crystal & space group & system & method & remark & result & lab value \\
\hline
SnS2 & - & sheet & r2SCAN & - & conduction band minimum below the vacuum level 5.17 eV & - \\
(010)-oriented PdSeS surface & #29 & thickness t = 11.4 Å & PET-OMAD-S (machine-learned potential) & - & γ_surf 0.81 J/m² & - \\
Bi2InSbS2Te4 & #6 & - & SevenNet-l3i5+D3(BJ) (machine-learned potential) & - & modulus of rigidity (Hill average) 16.36 GPa; Hill-averaged Young's modulus 42.45 GPa; frequency of the highest optical mode at Γ in the computed cell 183.5 1/cm; excess enthalpy over a mechanical mixture of R3m BiSbSTe2 and R3m BiInSTe2 -14.43 meV atom⁻¹; Poisson's ratio from the Hill-averaged bulk and shear moduli 0.298 & - \\
C54 TiSi2 & Fddd & - & SevenNet-0 (machine-learned potential) & - & average volume per atom 14.2 Å^3/atom & volume 14.14 Å³/atom (diffraction) \\
ordered Mg0.25Zn0.75S & #156 & - & PBEsol & - & lattice constant a 3.833 Å; c-axis lattice parameter 12.60 Å & - \\
(11-20)-oriented O2-LiCoO2 surface & - & thickness t = 7.0 Å & PBEsol & - & average distance from each atom to its closest neighbor 1.869 Å; distance between the top and bottom atomic planes of the slab 5.474 Å; shortest interatomic distance 1.816 Å & - \\
(001)-oriented fcc Al surface & - & thickness t = 16.1 Å & LDA & - & γ_surf 1.10 J/m² & Al (Fm-3m): mean surface energy 0.98 J/m² (solid-vapor surface) \\
fluorite-type Al2Cu & Fm-3m & (110) surface, 12.3 Å film & PBE+D3 & doubtful & average DOS within approximately ±0.2 eV of the Fermi level 0.345 states/eV per atom & - \\
Zr2Nb3SiCN3 & #8 & neutral vacant niobium site (VNb) (5-fold site), pure-element reservoirs, 30-atom supercell & r2SCAN & - & E_form 1.19 eV & - \\
chalcopyrite AgAlS2 & I-42d & (110) surface, 9.9 Å film & PBEsol+D3(BJ) & - & conduction band minimum below the vacuum level 4.06 eV & - \\
zinc blende GaP & - & - & PBE & - & average volume per atom 20.9 Å^3/atom & volume 20.24 Å³/atom (diffraction) \\
(001)-oriented marcasite FeTe2 surface & - & thickness t = 7.7 Å & PBEsol & doubtful & work function φ 4.79 eV & - \\